First-principles data

compound, space group, observed, functional, remark, magnetization M [Bohr magnetons per atom]
monoclinic magnesium vanadium oxide (Mg₃VO₄), P2/c, -, r²SCAN+U, -, 0.00
orthorhombic tantalum palladium selenide (Ta₂Pd₃Se₈), Pbam, -, r2SCAN meta-GGA, -, 0.00
trigonal MgGeTeO₆, P3̄1c, -, HSE06 hybrid DFT, -, 0.00
rhombohedral Co₂Ir₃ intermetallic, R3̄m, -, r2SCAN meta-GGA, -, 0.00
orthorhombic Cu₂SiS₃, Cmc2₁, -, r2SCAN meta-GGA, -, 0.00
Co13Pt3, P-6m2, -, r2SCAN meta-GGA, -, 1.60
monoclinic Cr₃Ni₇ intermetallic, C2/m, -, r2SCAN meta-GGA, -, 0.00
orthorhombic zinc tantalum nitride (Zn₂TaN₃), Cmc2₁, -, r²SCANh, -, 0.00
tetragonal neodymium rhodium germanide (NdRh₂Ge₂), I4/mmm, "saturation moment per atom 0.518 μB (in a saturating field, 4.2 K, extraction magnetometry)", r2SCAN meta-GGA, 4f moments left out, 0.00
cubic Nb₂PdSn intermetallic, Fm3̄m, -, r2SCAN meta-GGA, -, 0.00
Ba2CuF6, Cmce, -, r²SCAN+U+rVV10, the magnetic order is undecided, 0.11
Ga31SbO48, P1, -, r²SCANh, -, 0.00
In2Ga3As3S3, Pmm2, -, HSE06 hybrid DFT, -, 0.00
monoclinic platinum zinc germanide (Pt₁₁ZnGe₂₄), P2/m, -, r2SCAN meta-GGA, -, 0.00
monoclinic sodium gallium selenide (Na₃GaSe₃), P2₁/c, -, r²SCAN+rVV10, -, 0.00
alpha-Ta₂C, P3̄m1, -, r²SCAN+rVV10, -, 0.00